According to PBEsol, Hf<sub>2</sub>Co<sub>6</sub>C (Fm-3m) (remark: without LO-TO splitting) has a highest phonon wavenumber at q = 0 (without LO–TO splitting) of 658 1/cm. At the PBEsol level, Ta<sub>3</sub>W<sub>3</sub>Ti<sub>2</sub> (Immm) (remark: without LO-TO splitting) shows a highest phonon wavenumber at q = 0 (without LO–TO splitting) of 247 1/cm. According to PET-OMat-S (machine-learned potential), YNiIn5 (P4/mmm) (remark: without LO-TO splitting) has a highest phonon wavenumber at q = 0 (without LO–TO splitting) of 174 1/cm. According to PET-OMat-S (machine-learned potential), InSnBi (Cm) (remark: without LO-TO splitting) has a highest phonon wavenumber at q = 0 (without LO–TO splitting) of 117 1/cm. According to PBEsol, Cu<sub>2</sub>HgSiS<sub>2</sub>Se<sub>2</sub> (Fmm2) (remark: without LO-TO splitting) has a highest phonon wavenumber at q = 0 (without LO–TO splitting) of 458 1/cm. According to PET-OMat-S (machine-learned potential), KNaCdSnS<sub>4</sub> (I-4) (remark: without LO-TO splitting) has a highest phonon wavenumber at q = 0 (without LO–TO splitting) of 335 1/cm. According to PET-OMAD-S (machine-learned potential), GaAl<sub>4</sub>N<sub>2</sub>P<sub>3</sub> (I-4m2) (remark: without LO-TO splitting) has a highest phonon wavenumber at q = 0 (without LO–TO splitting) of 579 1/cm. At the rVV10 level, C16H6Cl2N4 (P21/c) (at 1 GPa) (remark: without LO-TO splitting) shows a highest phonon wavenumber at q = 0 (without LO–TO splitting) of 3128 1/cm. At the PET-OMat-S (machine-learned potential) level, ScInGaNiO<sub>6</sub> (R3) (remark: without LO-TO splitting) shows a highest phonon wavenumber at q = 0 (without LO–TO splitting) of 602 1/cm. According to LDA, GeBi<sub>2</sub>Sb<sub>2</sub>S<sub>7</sub> (P-3m1) (remark: without LO-TO splitting) has a highest phonon wavenumber at q = 0 (without LO–TO splitting) of 281 1/cm. According to PBEsol, Co<sub>2</sub>PtAl<sub>3</sub> (P4/mmm) (remark: without LO-TO splitting) has a highest phonon wavenumber at q = 0 (without LO–TO splitting) of 385 1/cm. At the MACE-MPA-0 (machine-learned potential) level, Nb2FeIr (P4/mmm) (remark: without LO-TO splitting) shows a highest phonon wavenumber at q = 0 (without LO–TO splitting) of 201 1/cm. According to PBEsol, Zr<sub>2</sub>GeP<sub>3</sub> (P-4m2) (remark: without LO-TO splitting) has a highest phonon wavenumber at q = 0 (without LO–TO splitting) of 305 1/cm. According to PET-OMat-S (machine-learned potential), CoCu<sub>2</sub>Al<sub>2</sub> (Imm2) (remark: without LO-TO splitting) has a highest phonon wavenumber at q = 0 (without LO–TO splitting) of 355 1/cm. At the SevenNet-0+D3(BJ) (machine-learned potential) level, ordered W<sub>0.25</sub>Mo<sub>0.75</sub>STe (P-6m2) (remark: without LO-TO splitting) shows a highest phonon wavenumber at q = 0 (without LO–TO splitting) of 447 1/cm. According to r2SCAN, ordered Mg<sub>0.25</sub>Cd<sub>0.5</sub>Zn<sub>0.25</sub>Te (P-42m) (remark: without LO-TO splitting) has a highest phonon wavenumber at q = 0 (without LO–TO splitting) of 255 1/cm. At the PET-OMat-S (machine-learned potential) level, La2RhCuB2N2 (P-4m2) (remark: without LO-TO splitting) shows a highest phonon wavenumber at q = 0 (without LO–TO splitting) of 1000 1/cm. According to PET-OMAD-S (machine-learned potential), SnGe4S2Te3 (I4mm) (remark: without LO-TO splitting) has a highest phonon wavenumber at q = 0 (without LO–TO splitting) of 275 1/cm. According to PET-OMat-S (machine-learned potential), CaAuGa<sub>3</sub> (I4mm) (remark: without LO-TO splitting) has a highest phonon wavenumber at q = 0 (without LO–TO splitting) of 207 1/cm. At the PET-OMAD-S (machine-learned potential) level, ZnPbSSe (R3m) (remark: without LO-TO splitting) shows a highest phonon wavenumber at q = 0 (without LO–TO splitting) of 214 1/cm. According to SevenNet-0 (machine-learned potential), CdRhH<sub>6</sub> (R-3) (remark: doubtful: it relaxed to a cell whose proportions differ from the given one's by over 8%; without LO-TO splitting) has a highest phonon wavenumber at q = 0 (without LO–TO splitting) of 1676 1/cm. At the PET-OMat-S (machine-learned potential) level, MgHfZn (P4/nmm) (remark: without LO-TO splitting) shows a highest phonon wavenumber at q = 0 (without LO–TO splitting) of 250 1/cm. According to MACE-MPA-0 (machine-learned potential), AgSO4 (I-4) (remark: doubtful: it relaxed to a cell whose proportions differ from the given one's by over 8%; without LO-TO splitting) has a highest phonon wavenumber at q = 0 (without LO–TO splitting) of 914 1/cm. Experiment gives AgSO4 (beta, monoclinic CuSO4-related, P21/c) a highest zone-centre phonon of 1184 cm⁻¹ (powder, Raman spectroscopy). According to PBEsol, Fe<sub>5</sub>WSi<sub>4</sub> (P4/mmm) (remark: without LO-TO splitting) has a highest phonon wavenumber at q = 0 (without LO–TO splitting) of 494 1/cm.